We ran AM05 on LaGa2 [Fd-3m] and found that its volume per atom is 20.9 Å^3/atom. Measurements on LaGa2 (P6/mmm) find a volume of 23.79 Å³/atom (diffraction). When L12 titanium trialuminide (+1% strain applied along the [110] axis) is calculated with DFT (r2SCAN) (remark: without LO-TO splitting), the highest Γ-point phonon frequency is 358 1/cm. When Li3LuSc2Te6 [P-31m] is calculated with DFT-PBEsol (remark: doubtful), the εs is 22.8. We ran hybrid DFT (HSE06) on W3MoCo2 [Fmm2] and found that its mean density of states in a window of roughly ±0.2 eV centred on EF is 0.642 states/eV per atom.